Computed values

In the lab, LuFe2O4 (R-3m) shows a = 3.433 Å ((1,1)-type). We ran r²SCAN+D4 on LuFe2O4 (space group R-3m) and found that its a-axis lattice constant is 3.411 Å and its c lattice constant is 24.920 Å.
Experimentally, InTaO4 (P2/c) has a = 4.826, b = 5.775, c = 5.155 Å (wolframite, powder XRD, on the paper's own axes). We ran revTPSS on wolframite-type InTaO4 and found that its a-axis lattice constant is 4.866 Å, its b-axis lattice constant is 5.817 Å, its c lattice constant is 5.178 Å and its β is 91.34 deg.
Experiment gives CrB2 (P6/mmm) a = 2.973 Å (hexagonal). We ran rVV10 on AlB2-type CrB2 (space group P6/mmm) and found that its a-axis lattice constant is 2.955 Å and its c lattice constant is 3.066 Å.
As measured, Zr2InC (P63/mmc) has a = 3.34, c = 14.91 Å (MAX phase). We ran HSEsol on Zr2InC MAX phase (space group P63/mmc) and found that its a-axis lattice constant is 3.327 Å and its c lattice constant is 14.908 Å.
When K2Cd(CN)4 (Fd-3m) is measured, a = 12.84 Å (spinel). We ran revTPSS on K2Cd(CN)4 (space group Fd-3m) and found that its a-axis lattice constant is 13.054 Å.
Measurements on CdTe (F-43m) find a = 6.482 Å (zincblende, 298 K). We ran HSEsol on CdTe and found that its a-axis lattice constant is 6.477 Å.
Experimentally, EuBiW2O9 (Pnma) has a = 32.295, b = 5.652, c = 3.985 Å (293 K, diffraction, on the paper's own axes). When EuBiW2O9 (space group Pnma) is calculated with PBE+U, the a-axis lattice constant is 33.181 Å, the b-axis lattice constant is 5.760 Å and the c lattice constant is 3.968 Å.
We ran optB88-vdW on o-LiBH4 and found that its a-axis lattice constant is 6.924 Å, its b-axis lattice constant is 4.381 Å and its c lattice constant is 6.618 Å.
In the lab, CuSe (P63/mmc) shows a = 3.94, c = 17.25 Å (klockmannite, approximately B18 type, subcell; superstructure a'=12a). When klockmannite CuSe (space group P63/mmc) is calculated with r²SCANh, the a-axis lattice constant is 3.990 Å and the c lattice constant is 17.298 Å.
Measurements on Ca4Al6WO16 (I-43m) find a = 9.29 Å (diffraction). When sodalite-type Ca4Al6WO16 (space group I-43m) is calculated with DFT-r2SCAN, the a-axis lattice constant is 9.362 Å.
We ran r²SCAN0 on LiSn2As2 (space group R-3m) and found that its a-axis lattice constant is 3.956 Å and its c lattice constant is 26.160 Å.
Experimentally, NiPS3 (C2/m) has a = 5.815, b = 10.087, c = 6.627 Å (monoclinic layered, powder XRD, on the paper's own axes). We ran BEEF-vdW on NiPS3 (space group C2/m) and found that its a-axis lattice constant is 5.877 Å, its b-axis lattice constant is 10.173 Å, its c lattice constant is 7.033 Å and its β is 106.10 deg.
Experimentally, Mn5Si3 (P63/mcm) has a = 6.913, c = 4.817 Å (300 K, time-of-flight neutron powder diffraction). We ran optB88-vdW on hexagonal Mn5Si3 and found that its a-axis lattice constant is 6.778 Å and its c lattice constant is 4.644 Å.
Measurements on Cs2AgBiBr6 (Fm-3m) find a = 11.25 Å (cubic double perovskite, single crystal, 298 K). We ran r²SCAN+D4 on Cs2AgBiBr6 (space group Fm-3m) and found that its a-axis lattice constant is 11.293 Å.
Measurements on CrTe2 (P-3m1) find a = 3.79, c = 6.1 Å (1T, quoted from earlier experiment). We ran DFT (LDA) on 1T-CrTe2 and found that its a-axis lattice constant is 3.704 Å and its c lattice constant is 5.901 Å.
In the lab, NaLuS2 (R-3m) shows a = 3.891, c = 19.85 Å (300 K, diffraction). We ran vdW-DF3-opt2 on NaLuS2 (space group R-3m) and found that its a-axis lattice constant is 3.869 Å and its c lattice constant is 19.704 Å.